{"formula": "Fe2Co4InSi", "sg": "R-3m", "xc": "PET-OMat-S (machine-learned potential)", "enthalpy of formation [eV atom⁻¹]": -0.15}
{"formula": "HfTi3O8 (hafnium titanium oxide)", "sg": "Cmmm, No. 65", "case": "(010) in-plane biaxial strain of +1.5%", "xc": "GGA-PBE", "mean atomic volume [Å^3/atom]": 11.4}
{"formula": "Na2CuF4 (sodium copper fluoride)", "sg": "P21/c, No. 14", "case": "(100) in-plane biaxial strain of -1.5%", "xc": "GGA-PBEsol", "lattice constant a [Å]": 3.343, "lattice parameter b [Å]": 9.078, "unit-cell edge length c [Å]": 5.546, "mass density [g/cc]": 3.664, "average nearest-neighbour interatomic distance [Å]": 2.013, "shortest F–neighbor distance in the first coordination shell [Å]": 1.894, "experiment": "Na2CuF4 (P21/c): a = 3.267 Å (single crystal, single-crystal X-ray diffraction, on the paper's own axes)"}
{"formula": "InZnSiN3", "sg": "Cc", "case": "+1.2% biaxial strain in the (001) plane", "xc": "r²SCAN", "distance from indium to the furthest atom in its first coordination sphere [Å]": 2.197, "out-of-plane strain normal to (001) [%]": -0.790}
{"formula": "TiSSe", "case": "2D sheet", "xc": "HSE", "remark": "doubtful: the step to a band edge, which was taken from another method's bands, may not hold here", "work function Φ [eV]": 5.21}
{"formula": "Cu2AlGaO4 (copper aluminum gallium oxide)", "sg": "P-3m1, No. 164", "case": "(0001) in-plane biaxial strain of -3%, no out-of-plane cell relaxation", "xc": "TPSS", "average electron effective mass [mₑ]": 0.55}
{"formula": "Hf2SSe3", "sg": "P3m1, No. 156", "xc": "rev-vdW-DF2", "mass density [g/cc]": 7.184, "average nearest-neighbour interatomic distance [Å]": 2.630, "lattice constant a [Å]": 3.704, "unit-cell edge length c [Å]": 12.18, "average distance from the Hf site to its 6 nearest neighbors [Å]": 2.641}
{"formula": "CuInSe2 (copper indium selenide)", "sg": "P-4m2, No. 115", "case": "(001) in-plane biaxial strain of +1%", "xc": "WC", "mean atomic volume [Å^3/atom]": 24.3, "experiment": "unstrained CuInSe2 (I-42d): volume = 24.24 Å³/atom (diffraction)"}